DFT results

LuGa2AlS6 (R3)
functional: HSE06@PBE
computed energy gap: 1.91 eV

orthorhombic TiZrO4 (Cmmm, No. 65)
functional: HSE03
computed energy gap: 3.30 eV
expt.: TiZrO4 (alloy, Pbcn): band gap 3.65 eV (diffuse reflectance at room temperature)

monoclinic In3PAs2 (C2, No. 5), ordered, space group C2, 50% unlike pairs
functional: LDA
computed energy gap: 0.00 eV
expt.: In3PAs2 (alloy, F-43m): band gap 0.7 eV (0 K, transmission edge and photoluminescence)

ferroelectric NbLiO3
functional: HSE06@PBE
computed energy gap: 5.46 eV
expt.: band gap 4.0 eV (approximate)

zinc-blende SiGe, (001) plane strained biaxially by +1.6%, remaining dimensions unchanged
functional: GLLB-SC
computed energy gap: 0.77 eV
expt.: Si0.5Ge0.5 (alloy, amorphous): optical gap 1.45 eV (film, hydrogenated a-Si,Ge:H, about 50 at.% Ge, glow discharge, Tauc plot)

cubic NiFe3O (Pm-3m, No. 221)
functional: PBEsol
computed energy gap: 0.00 eV

TiN, +2% (001) biaxial strain
functional: PBE
computed energy gap: 0.00 eV
expt.: unstrained TiN (rock-salt (B1), Fm-3m): band gap 0 eV (a metal, no gap)

orthorhombic Nb3AsP2 (Imm2, No. 44), uniaxial strain ε = +2% along [100]
functional: rSCAN
computed energy gap: 0.00 eV

wurtzite GaN (P63mc), -1.2% uniaxial strain along [1-100]
functional: GW (G0W0@PBEsol)
computed energy gap: 3.13 eV
expt.: unstrained GaN (wurtzite, P63mc): band gap 3.44 eV (300 K)

Ge2CO6 (C2), +4.5% shear strain between [010] and [100]
functional: HSE06@PBE
computed energy gap: 5.68 eV

γ-Si3N4 (Fd-3m)
functional: LDA
computed energy gap: 3.21 eV
expt.: band gap 5.05 eV

W4Mo3 (I4mm)
functional: r2SCAN
computed energy gap: 0.00 eV

rhombohedral Sn2CdMgO6 (R3, No. 146), +2% (0001) biaxial strain
functional: WC
computed energy gap: 1.28 eV

orthorhombic Si3GeO8 (Cmmm, No. 65)
functional: PBE
computed energy gap: 3.55 eV

KRb3Ni2O4 (Amm2), -1.2% biaxial strain in the (001) plane
functional: WC
computed energy gap: 0.87 eV

rhombohedral MoTeSe (R3m, No. 160), +3% (0001) biaxial strain
functional: GW (G0W0@PBE)
computed energy gap: 0.72 eV

monoclinic AlGaAs2 (Cm, No. 8), -1% (001) biaxial strain
functional: PBE0@PBE
computed energy gap: 2.31 eV

rhombohedral SnHfZn2O6 (R3, No. 146), uniaxial strain ε = -0.5% along [11-20]
functional: HSE06@PBE
computed energy gap: 4.57 eV

monoclinic VBiTe4 (P2/m, No. 10)
functional: LDA
computed energy gap: 0.00 eV

cubic Al2BiLaO6 (Fm-3m, No. 225)
functional: HSE06@PBE
computed energy gap: 3.81 eV

orthorhombic PbBaPI (Pmm2, No. 25)
functional: HSE06@PBE
computed energy gap: 0.55 eV

cubic perovskite CdCsF3
functional: r2SCAN
computed energy gap: 4.08 eV

rhombohedral PbSb2O6 (R-3m, No. 166), pressure: 4.5 GPa
functional: B3LYP
computed energy gap: 3.93 eV
expt.: PbSb2O6 (P-31m): optical gap 3.54 eV (taking the edge as indirect, at an unstated temperature, by diffuse reflectance, on a powder)

orthorhombic InKOS (Pmm2, No. 25)
functional: HSE06
computed energy gap: 1.23 eV